C4H8Cl3MnN (Cmc21): calculated and measured properties

Volume: calculated: r²SCAN+rVV10 11.66 Å³/atom | experiment: 12.24 Å³/atom (273 K, diffraction)